{"compound": "NaAlSe2 (sodium aluminum selenide)", "space_group": "C2", "system": "+2.4% uniaxial strain along [010], other dimensions held", "method": "MACE-MPA-0 (machine-learned potential)", "E(ε) − E(0) [meV/atom]": 1.519, "longitudinal stress in uniaxial tension (+) or compression (−) [GPa]": 0.538}
{"compound": "wurtz-stannite Cu2ZnSiS4", "system": "+0.75% biaxial strain in the (001) plane", "method": "r2SCAN", "remark": "without LO-TO splitting", "ω_max(Γ) [1/cm]": 509}
{"compound": "Ti2Co", "space_group": "I4/mmm", "method": "LAK", "E_f [eV/atom]": -0.23}
{"compound": "Rb3 Sb1 Se4", "space_group": "I-43m", "method": "PET-OMAD-S (machine-learned potential)", "lowest optical-branch frequency at the BZ center (negative for an imaginary mode) [1/cm]": 44.84}
{"compound": "SrCaCdS3 (strontium calcium cadmium sulfide)", "space_group": "C2/c", "method": "WC", "V/N [A^3/atom]": 22.9}
{"compound": "ordered Si0.5Sn0.5", "space_group": "Cm", "system": "at 3 GPa", "method": "PET-OMAD-S (machine-learned potential)", "lowest optical-branch frequency at the BZ center (negative for an imaginary mode) [1/cm]": 40.74}
{"compound": "CaLaZn3In intermetallic", "space_group": "P3m1", "method": "r2SCAN", "compression modulus [GPa]": 50}
{"compound": "AgTaTe3 (silver tantalum telluride)", "space_group": "Cmcm", "method": "HSE06", "density of states N(E) averaged over approximately EF ± 0.2 eV [states/eV per atom]": 0.064}
{"compound": "Cd3 Hg3 Se1 Te5", "space_group": "Pmm2", "method": "r2SCAN", "length of lattice vector a [angstrom]": 4.605, "b [angstrom]": 4.607, "cell length c [angstrom]": 19.39, "volumetric mass density [g/cm³]": 6.684, "average distance from each atom to its closest neighbor [angstrom]": 2.801}
{"compound": "Rb2LiIrBr6 (rubidium lithium iridium bromide)", "space_group": "P-3m1", "method": "HSE06", "theoretical electronic band gap [eV]": 3.15}
{"compound": "S1 Sb2 Se1 Te1", "space_group": "P21/m", "system": "+3% biaxial strain in the (010) plane", "method": "r2SCAN+D3(BJ)", "remark": "doubtful", "longest Sb bond length in the first coordination shell [angstrom]": 3.342}
{"compound": "Ag3Pt5 intermetallic", "space_group": "Amm2", "method": "M11-L", "remark": "doubtful", "density of states N(E) averaged over approximately EF ± 0.2 eV [states/eV per atom]": 0.476}
{"compound": "SrInAlGe2 (strontium indium aluminum germanide)", "space_group": "P3m1", "method": "r2SCAN", "V/N [A^3/atom]": 25.0}
{"compound": "SrMgSe4 (strontium magnesium selenide)", "space_group": "I222", "method": "PBEsol", "remark": "without LO-TO splitting", "ω_max(Γ) [1/cm]": 244}
{"compound": "MgLaYAl intermetallic", "space_group": "F-43m", "method": "r2SCAN", "remark": "without LO-TO splitting", "ω_max(Γ) [1/cm]": 219}
{"compound": "BeHgS2 (beryllium mercury sulfide)", "space_group": "Cm", "method": "MACE-MPA-0 (machine-learned potential)", "compression modulus [GPa]": 63}
{"compound": "As2 Au1 In3 Te2", "space_group": "P-4m2", "method": "HSE06", "theoretical electronic band gap [eV]": 0.00}
{"compound": "GeSi2", "space_group": "P-3m1", "system": "-1.5% biaxial strain in the (0001) plane", "method": "r2SCAN", "V/N [A^3/atom]": 20.4}
{"compound": "Ag2 Lu2 O5 Se2 Sr3", "space_group": "I4/mmm", "method": "LDA", "harmonic mean of the directional hole effective masses [mₑ]": 0.630}
{"compound": "ZnAs", "space_group": "Pbca", "system": "at 8 GPa", "method": "PET-OMat-S (machine-learned potential)", "lattice thermal conductivity at 300 K, averaged over x, y and z [W/m-K]": 3.392, "average κL at 300 K (isotopically pure) [W/m-K]": 3.411, "experimental value": "ZnAs (Pbca) at ambient pressure: thermal conductivity = 2 W/(m K) (295 K, total conductivity measured at 2-400 K)"}
{"compound": "Ge1 Si1 Ta2 Ti2", "space_group": "P4mm", "system": "on the lattice of Zr2Ti2GeSi", "method": "r2SCAN", "density of states N(E) averaged over approximately EF ± 0.2 eV [states/eV per atom]": 0.730}
{"compound": "Ge4 O1 S7", "space_group": "P1", "method": "HSE06", "V/N [A^3/atom]": 23.6}
{"compound": "CdPd2Cu intermetallic", "space_group": "Fm-3m", "method": "LDA", "density of states N(E) averaged over approximately EF ± 0.2 eV [states/eV per atom]": 0.235, "mean Fermi speed [10⁵ m/s]": 8.150}
{"compound": "Ni2Co3Pd intermetallic", "space_group": "P-6m2", "method": "HISS", "theoretical electronic band gap [eV]": 0.00}
{"compound": "In5AlP4As2", "space_group": "P3m1", "method": "RS-DDH", "theoretical minimum direct band gap [eV]": 0.678}
{"compound": "SnGe4C", "space_group": "I-4m2", "system": "-0.75% biaxial strain in the (001) plane", "method": "HSE06", "remark": "doubtful: the average over energy may be far from the value at the Fermi level itself, and can even change the other way", "density of states N(E) averaged over approximately EF ± 0.2 eV [states/eV per atom]": 0.089}
{"compound": "BiSb3Se6", "space_group": "Pm", "method": "HSE06+D3(BJ)", "remark": "doubtful: the gap is so narrow that the bands may be inverted", "harmonic mean of the directional hole effective masses [mₑ]": 0.131}
{"compound": "RuRh3 intermetallic", "space_group": "Pmmm", "method": "LDA", "V/N [A^3/atom]": 13.2}
{"compound": "CsSnH", "space_group": "P21/m", "method": "vdW-DF-C09", "effective mass of electrons [mₑ]": 0.18}
{"compound": "LaYCuZn intermetallic", "space_group": "F-43m", "method": "PBEsol", "remark": "without LO-TO splitting", "ω_max(Γ) [1/cm]": 136}
{"compound": "LiSe8", "space_group": "C2/m", "method": "LDA", "theoretical electronic band gap [eV]": 0.00}
{"compound": "Ti2Sn intermetallic", "space_group": "Cmmm", "method": "PBEsol", "V/N [A^3/atom]": 17.8, "experimental value": "Ti2Sn (P63/mmc): volume = 17.81 Å³/atom (diffraction)"}